Simulation summary

r2SCAN meta-GGA gives NbP (I41md) a heat of formation of -1.1 eV per atom.

PBE+D3(BJ) predicts that Bi2Sb2P3I3 (Cm) has a density of electronic states g(E) within roughly 0.2 eV on either side of the Fermi level of 0.328 states/eV per atom.

B3LYP gives CuHFCl (R3m) a computed direct band gap of 3.172 eV.

DFT (PBEsol) predicts that Cu3PSb (Pmm2) has a computed band gap of 0.0 eV.

DFT (PBEsol) gives MgPbO2 (Amm2) an electron band mass of 0.40 m0.

PBE+D3(BJ) gives Mo3ReS8 (P-6m2) (under biaxial strain of +2.4% in the (0001) plane, other dimensions fixed) an avg. NN distance rNN of 2.410 Å, a d_min(S–first shell) of 2.388 Å and a largest S–ligand distance in the first coordination shell of 2.417 Å.

SCAN predicts that a free-standing 2D crystal of W2SSe3 (uniaxially strained in-plane by +2%, normal to a shortest lattice vector) (remark: doubtful) has an electron affinity χ of 3.8 eV.

DFT (PBE) predicts that In4NP2As (R3m) has a shear modulus (VRH average) of 26.89 GPa, a Young's modulus E in the Hill approximation of 70.36 GPa, a C11 of 97.73 GPa, a C12 of 43.04 GPa, a C13 of 37.17 GPa and a C33 of 122.2 GPa.

DFT-LDA gives CsCl-type TiCo (-2.25% [111] uniaxial strain, lateral dimensions fixed) a net magnetization of 0.0 Bohr magnetons per atom.

PET-OMat-S (machine-learned potential) gives CoNi2Al (R3m) a softest optical mode frequency at q = 0 (negative if unstable) of 103.7 cm-1.

r2SCAN meta-GGA gives Pt4SiGe3 (Pm) (under biaxial strain of +3% in the (001) plane) a computed band gap of 0.0 eV.

DFT-LDA predicts that CrTaN2 (P4/mmm) (spins ferromagnetic) has a V/N of 9 Å3/atom.

PBE0@PBE gives a free-standing 2D crystal of Sb2Ge3O9 a computed direct band gap of 6.387 eV.

PET-OMAD-S (machine-learned potential) gives BaSe3 (P-421m) (under biaxial strain of +2.25% in the (001) plane, other dimensions fixed) an E_strain of 7.272 meV per atom and a mean in-plane normal stress in the tension-positive convention of 1.822 GPa.

SevenNet-0+D3(BJ) (machine-learned potential) predicts that InScAl2O6 (P21/c) has a V/N of 11 Å3/atom.

SCAN predicts that WTi3O8 (C2/m) has a density of electronic states g(E) within roughly 0.4 eV on either side of the Fermi level of 0.384 states/eV per atom, a spin polarization around the Fermi energy of 53.12 % and a highest spin magnetic moment among all atomic sites of 1.069 Bohr magnetons.

DFT (PBE) predicts that bcc V has a density of electronic states g(E) within roughly 0.2 eV on either side of the Fermi level of 1.789 states/eV per atom and a mean Fermi velocity ⟨vF⟩ of 3.912 10⁵ m/s.

MACE-MPA-0 (machine-learned potential) predicts that Bi2RuFeO6 (R3) has a compression modulus of 102 GPa.

DFT-LDA predicts that TiTa5Al2C4 (P3m1) (-2.4% axial strain in the [11-20] direction) has a density of electronic states g(E) within roughly 0.4 eV on either side of the Fermi level of 0.279 states/eV per atom, an E_strain of 9.753 meV per atom and a tension-positive uniaxial stress of -9.871 GPa.

PBE0 gives TlCuO (Cmcm) (remark: doubtful: the step to a band edge, which was taken from another method's bands, may not hold here) a computed band gap of 2.0 eV.

r2SCAN meta-GGA gives a free-standing 2D crystal of WMoS2Te2 (remark: doubtful) an IP of 4.5 eV.

DFT (PBEsol) predicts that Sc2InAlN4 (Pmmm) (under biaxial strain of -1.5% in the (001) plane) has an electron band mass of 0.26 m0.

DFT (PBEsol) gives MgZnSe2 (P-4m2) a computed band gap of 1.6 eV.

DFT-LDA predicts that cubic PbZrO3 (Pm-3m) has a V/N of 14 Å3/atom. As measured, PbZrO3 (Pbam) has a volume of 14.27 Å³/atom (100 K, diffraction).

r2SCAN meta-GGA gives ilmenite-type MnNiO3 (R-3) (under biaxial strain of -2.4% in the (11-20) plane) a computed band gap of 1.6 eV. Experiment gives MnNiO3 (rhombohedral, R-3) a band gap of 2.2 eV (nanostructure, UV-visible absorption).

r2SCAN meta-GGA gives Pt3Bi2Se2 (I213) a density of electronic states g(E) within roughly 0.4 eV on either side of the Fermi level of 0.257 states/eV per atom.

DFT (PBEsol) gives FeCo2Pd5 (Pm) a net magnetization of 1.0 Bohr magnetons per atom.

DFT (PBE) predicts that Ta2O5 (Cm) (+4.5% axial strain in the [001] direction) has an electron band mass of 2.39 m0.

DFT (PBE) gives Re3V3Pt2 (P-6m2) a density of electronic states g(E) within roughly 0.2 eV on either side of the Fermi level of 1.177 states/eV per atom.

DFT (PBE) predicts that Co3Fe (Pm-3m) (remark: without LO-TO splitting) has an ω_max(Γ) of 291 cm-1.

DFT (PBEsol) predicts that BaCaZr2O6 (P4/mmm) (fixed BaSrZr2O6 cell) has a compression modulus of 156 GPa.

DFT (PBE) gives Ta2N2PCl (Pc) a V/N of 15 Å3/atom.